| formula | space group | system | theory | remark | result | experiment |
|---|---|---|---|---|---|---|
| triclinic Hf7TiO16 | P-1, no. 2 | 300 K | DFT-r2SCAN | - | percentage ratio of third-order to harmonic forces under classical thermal sampling 12; percent of heat-carrying phonon scattering due to four-phonon processes 5 | - |
| trigonal Rb2Hg7 | P-3m1, no. 164 | - | DFT-r2SCAN | - | phonon cutoff energy 10 meV | - |
| orthorhombic Sr2Al6O11 | Pnnm, no. 58 | n-type carriers | r2SCAN + SOC | - | 300 K Seebeck coefficient when doped to 1e+18 carriers per cubic centimeter -389 μV/K; 300 K Seebeck coefficient when doped to 1e+19 carriers per cubic centimeter -201 μV/K; 300 K Seebeck coefficient when doped to 1e+20 carriers per cubic centimeter -62 μV/K | - |
| orthorhombic BaCaTa2O7 | Immm, no. 71 | - | DFT-r2SCAN | - | wavenumber of the most intense infrared band 172 cm-1; integrated IR intensity (strongest peak) 2050 km/mol; total infrared absorption intensity 15360 km/mol; wavenumber of the highest-lying longitudinal polar phonon 865 cm-1 | - |
| layered LiCoO2 | - | - | r2SCAN+U | - | root-mean-square displacement of Li along one axis at 298 K 0.107 Å; root-mean-square displacement of Co along one axis at 298 K 0.049 Å; root-mean-square displacement of O along one axis at 298 K 0.062 Å | - |
| orthorhombic PtSiS | Pca21, no. 29 | - | DFT-r2SCAN | - | largest longitudinal piezoelectric stress constant 0.31 C/m²; highest longitudinal piezoelectric charge constant d 1.6 pC/N; largest piezoelectric shear constant d 3.1 pC/N; absolute value of the hydrostatic piezoelectric charge coefficient 0.4 pC/N; largest longitudinal open-circuit electric field per unit uniaxial stress 10.1 mV m/N; maximum thickness-mode electromechanical coupling coefficient k_t² 0.2 % | - |
| AgSnAsTe3 | P21/m | - | HSE06 + SOC | - | intrinsic σ/τ along the most conductive axis at 300 K 0.00022 ×10¹⁸ per Ω m s; intrinsic σ/τ along the most conductive axis at 600 K 0.11 ×10¹⁸ per Ω m s; intrinsic σ/τ along the most conductive axis at 900 K 1.1 ×10¹⁸ per Ω m s; second-largest principal value of intrinsic σ/τ at 300 K 0.00018 ×10¹⁸ per Ω m s; second-largest principal value of intrinsic σ/τ at 600 K 0.099 ×10¹⁸ per Ω m s; second-largest principal value of intrinsic σ/τ at 900 K 0.97 ×10¹⁸ per Ω m s | - |
| monoclinic LiGaAs2O7 | C2, no. 5 | holes | r2SCAN + SOC | - | maximum power factor divided by relaxation time at 300 K 13 ×10¹⁰ W/(m K² s); maximum power factor divided by relaxation time at 600 K 19 ×10¹⁰ W/(m K² s); maximum power factor divided by relaxation time at 900 K 19 ×10¹⁰ W/(m K² s) | - |
| tetragonal Ba2CaCr2O6 | I4/mmm, no. 139 | 300 K | r2SCAN+U | - | percentage ratio of third-order to harmonic forces under classical thermal sampling 16; percent of heat-carrying phonon scattering due to four-phonon processes 5; percentage of κ_lat carried by phonon coherences 5 | - |
| ZnIn2TeS3 | P1 | holes | r2SCAN + SOC | - | maximum power factor per unit relaxation time (PF/τ) for Seebeck magnitudes ≥ 100 μV/K at 300 K 7.9 ×10¹⁰ W/(m K² s) | - |
| β-BiFeO3 | Pnma, no. 62 | - | r2SCAN+U and HSE06 | has imaginary modes | ε∞ 6.99; refractive index n 2.64; birefringence 0.042; reflectivity below the band gap 0.203; optical polarizability 9.56 Å³ per formula unit; wavenumber of the highest-lying longitudinal polar phonon 595 cm-1 | BiFeO3 (R3c): refractive index = 3.22 (at 600 nm, 298 K, polycrystalline film, graded-index model, spectroscopic ellipsometry); BiFeO3 (R3c): size of the birefringence = 0.34 (at 550 nm, optically negative, 297 K, retardation measured on an oblique cut) |
| orthorhombic La3BiO7 | Cmcm, no. 63 | - | DFT-r2SCAN | - | ε∞ 4.59; ε0 − ε∞ 17.3; refractive index n 2.14; birefringence 0.024; reflectivity below the band gap 0.132; optical polarizability 22.9 Å³ per formula unit | - |
| c-ZrO2 | - | n-type carriers | r2SCAN + SOC | - | 600 K Seebeck coefficient when doped to 1e+18 carriers per cubic centimeter -654 μV/K; 600 K Seebeck coefficient when doped to 1e+19 carriers per cubic centimeter -457 μV/K; 600 K Seebeck coefficient when doped to 1e+20 carriers per cubic centimeter -263 μV/K; 600 K Seebeck coefficient when doped to 1e+21 carriers per cubic centimeter -111 μV/K | - |
| tetragonal TiNb5Ir2 | P-4m2, no. 115 | - | PBEsol + SOC | - | a-axis plasma energy 4.0 eV; Drude plasma energy ħω_p in the c direction 4.1 eV | - |
| monoclinic MgAl2Te2Se2 | C2, no. 5 | n-type carriers | r2SCAN + SOC | - | 900 K Seebeck coefficient when doped to 1e+18 carriers per cubic centimeter -527 μV/K; 900 K Seebeck coefficient when doped to 1e+19 carriers per cubic centimeter -332 μV/K; 900 K Seebeck coefficient when doped to 1e+20 carriers per cubic centimeter -170 μV/K | - |
| monoclinic IrO2F | Cc, no. 9 | 600 K | DFT-r2SCAN | - | median phonon mean free path for heat conduction 26 nm; v_median of heat-carrying phonons 3.3 km s⁻¹; median heat-carrier lifetime 7.4 ps | - |
| La2Si2O7 | P21/c | - | DFT-r2SCAN | - | ε∞ 3.21; ε0 − ε∞ 8.04; refractive index n 1.79; birefringence 0.074; reflectivity below the band gap 0.081; optical polarizability 16.2 Å³ per formula unit | La2Si2O7 (phase not stated): refractive index = 1.762 (at 589 nm, greatest principal value) |
| rhombohedral Cs4SrI6 | R-3c, no. 167 | - | r2SCAN+rVV10 | - | root-mean-square displacement of Cs along one axis at 0 K 0.054 Å; root-mean-square displacement of Sr along one axis at 0 K 0.049 Å; root-mean-square displacement of I along one axis at 0 K 0.053 Å | - |
| rock-salt TaC | - | - | DFT-r2SCAN | - | free-carrier plasma frequency 8.4 eV; rms Fermi velocity 1.01 ×10⁶ m/s; N(EF) for both spins 0.30 per eV per atom; total e–ph coupling constant 0.96; electron-phonon coupling parameter for transport 1.31; phonon energy at 50% of the integrated transport EPC strength λtr 14 meV | plasma energy = 7.9 eV (fit to optical phase data), electron–phonon coupling constant = 0.62 |
| rhombohedral SrCa8Sb6 | R-3, no. 148 | - | r2SCAN + SOC | - | undoped electrical conductivity over relaxation time at 900 K 0.0032 ×10¹⁸ per Ω m s | - |
| Er2Si2O7 | P21/c | at 600 K | DFT-r2SCAN | - | a-axis lattice thermal conductivity 3.1 W/(m·K); κL along b 2.9 W/(m·K); lattice thermal conductivity along the c axis 3.2 W/(m·K) | - |
| rhombohedral Y4Rh9Ge5 | R-3m, no. 166 | - | DFT-r2SCAN | - | free-carrier plasma frequency 3.4 eV; rms Fermi velocity 0.39 ×10⁶ m/s; Allen–Dynes logarithmically averaged phonon energy 12 meV; ħω̄_2 16 meV; λ⟨ω²⟩ 120 meV²; phonon energy ħω where cumulative λ(ω) reaches λ/2 13 meV | - |
| FeOF | P42/m | at 600 K | r2SCAN+U | - | upper cut-off frequency enclosing 50% of the integrated spectral thermal conductivity κ(ω) for 100 nm grains 117 cm-1; upper cut-off frequency enclosing 90% of the integrated spectral thermal conductivity κ(ω) for 100 nm grains 275 cm-1 | - |
| monoclinic CaPtF5 | C2/c, no. 15 | - | r2SCAN and HSE06 | - | static dielectric constant ε0 5.9 | - |
| tetragonal Cd5TeS4 | I-4m2, no. 119 | - | DFT-r2SCAN | signs depend on the cell's orientation | NLO coefficient d31 -19.2 pm/V | - |
| tetragonal Mg14ZnCoO16 | P4/mmm, no. 123 | - | r2SCAN+U | - | highest phonon frequency ω_max 687 cm-1; frequency of the highest longitudinal optical (LO) mode at the Γ point 684 cm-1; average phonon frequency 386 cm-1; Debye characteristic temperature from the first moment of the phonon spectrum 740 K; maximum phonon gap 0 cm-1; ZPE 71.8 meV per atom | - |
| trigonal Sr2CaBi2 | P-3m1, no. 164 | 300 K | r2SCAN+rVV10 | - | upper cut-off frequency enclosing 50% of the integrated spectral thermal conductivity κ(ω) for 100 nm grains 38 cm-1; upper cut-off frequency enclosing 90% of the integrated spectral thermal conductivity κ(ω) for 100 nm grains 126 cm-1 | - |
| tetragonal Ba3In2O5Te | P4/mmm, no. 123 | - | DFT-r2SCAN | has imaginary modes; without LO-TO splitting | highest phonon wavenumber at q = 0 (without LO–TO splitting) 699 cm-1 | - |
| In3GaO6 | Cmc21 | - | DFT-r2SCAN | - | dimensionless Fröhlich coupling strength for electrons 1.08; electron polaron binding energy 64 meV; electron polaron mass 0.24 m₀; hole Fröhlich coupling constant 4.35; h⁺ polaron binding energy 272 meV; mean LO phonon frequency ωLO 58 meV | - |
| monoclinic AgPt2S4 | P2/m, no. 10 | - | r2SCAN + SOC | The undoped crystal's own electrons and holes change the coefficient by 10 μV/K or more up to 10¹⁸ per cm³ at 600 K and up to 10¹⁹ at 900 K, and the second set's often at heavier doping and lower temperature too. Those values, of which some even have their sign reversed, hang on the gap, and on giving electrons and holes the same relaxation time. r2SCAN usually makes a gap too narrow. HSE06 gives these bands a gap of 1.12 eV | S_undoped(300 K) -350 μV/K; S_undoped(600 K) -204 μV/K; S_undoped(900 K) -183 μV/K | - |
| orthorhombic Na2PdS2 | Cmc21, no. 36 | - | DFT-r2SCAN | - | mean LO phonon frequency ωLO 27 meV | - |
| YPtSn | P-62m | - | DFT-r2SCAN | - | temperature coefficient of resistivity at 300 K 0.35 % per K; electrical resistivity at 77 K 5.9 micro-ohm cm; 300 K resistivity of a 8 nm line along the most conductive of the three axes 28 micro-ohm cm; current-weighted carrier mean free path ℓ (300 K) 12 nm; transport relaxation time τtr (Drude model, 300 K) 19 fs; electronic thermal conductivity κe at 300 K estimated using the Wiedemann-Franz law 25 W/(m·K) | - |